crystal & symmetry & functional & remark & volume [A^3/atom] & expt. \\
\hline
orthorhombic LiSi₂N₃ & Cmc2₁, #36 & MACE-MPA-0 (machine-learned potential) & - & 9.9 & - \\
cubic silver (Ag) & Fm3̄m, #225 & PBE & - & 17.8 & volume 17.06 Å³/atom (diffraction) \\
zinc-blende ZnSe & F-43m & PBE & - & 23.5 & volume 22.55 Å³/atom (diffraction) \\
orthorhombic Cs₂Pb₂Cl₃IBr₂ & Pmm2, #25 & MACE-MPA-0 (machine-learned potential) & - & 42.3 & - \\
wurtzite indium antimonide & - & PBEsol & - & 34.7 & InSb (F-43m): volume 33.98 Å³/atom (diffraction) \\
monoclinic Bi₂TeSSe & Pm, #6 & optB88-vdW & - & 30.5 & - \\
tetragonal LaZn₂InAs & P4/nmm, #129 & MACE-MPA-0 (machine-learned potential) & - & 22.5 & - \\
orthorhombic CuInSnO₄ & Imma, #74 & MACE-MPA-0 (machine-learned potential) & - & 13.3 & - \\
GeO2 & P63/mmc & PBEsol & doubtful & 20.8 & GeO2 (P42/mnm): volume 9.26 Å³/atom (diffraction) \\
hexagonal In₂AlGaSn₈P₄ & P6̄m2, #187 & PET-MAD-S 1.6 (machine-learned potential) & - & 24.1 & - \\
orthorhombic KRbNiO₂ & Cmcm, #63 & SevenNet-0+D3(BJ) (machine-learned potential) & - & 21.1 & - \\
monoclinic TiNbGeSi₃ & C2, #5 & PBEsol & - & 14.5 & - \\
trigonal Be₃Zn₃Se₃Te₂S & P31m, #157 & RPBE & - & 22.5 & - \\
4H-tin disulfide & - & PBEsol+D3(BJ) & - & 21.3 & - \\
orthorhombic TlGaAlP₃ & Imm2, #44 & PET-OMAD-S (machine-learned potential) & - & 22.3 & - \\
tetragonal ditantalum boride (Ta₂B) & I4/mcm, #140 & MACE-MPA-0 (machine-learned potential) & - & 13.7 & volume 13.56 Å³/atom (diffraction) \\
rock-salt cesium chloride & - & PBEsol & - & 41.1 & volume 43.24 Å³/atom (diffraction) \\
trigonal MgCd₂Cl₆ & P3̄1m, #162 & vdW-DF-C09 & - & 23.4 & - \\
α-thorium & - & r2SCAN+rVV10 & - & 31.7 & volume 32.86 Å³/atom (diffraction) \\
LiBaPdH3 & P63/mmc & MACE-MPA-0 (machine-learned potential) & - & 14.8 & - \\
Ru2ZnSi & P4/mmm & PET-OMat-S (machine-learned potential) & - & 13.2 & - \\
cubic In₄As₃P & P4̄3m, #215 & PBE & - & 28.6 & - \\
monoclinic Ga₆PNAs₃Sb & Cm, #8 & PET-MAD-S 1.6 (machine-learned potential) & - & 21.0 & - \\
monoclinic TiPdPt₂Si₃Ge & Pm, #6 & PET-OMAD-S (machine-learned potential) & - & 15.3 & - \\
CuPt-ordered InGaSb2 & R3m & PBE & - & 33.3 & - \\
cubic perovskite potassium zinc fluoride & - & PBE & - & 14.1 & volume 13.29 Å³/atom (diffraction) \\
Fe2GeO4 & Fd-3m & PBEsol & - & 10.4 & volume 10.63 Å³/atom (diffraction) \\
tetragonal SiGe₃ & P4̄m2, #115 & WC & - & 22.6 & - \\
ThGeO4 & I41/a & MACE-MPA-0+D3(BJ) (machine-learned potential) & - & 12.7 & ThGeO4 (I41/amd): volume 14.24 Å³/atom (diffraction) \\
orthorhombic GaB₂As₃ & Cmc2₁, #36 & PET-MAD-S 1.6 (machine-learned potential) & - & 16.2 & - \\
rhombohedral WSSe & R3m, #160 & LDA & - & 18.3 & - \\
tetragonal Zr₂TaC₃ & I4/mmm, #139 & PBEsol & - & 12.1 & - \\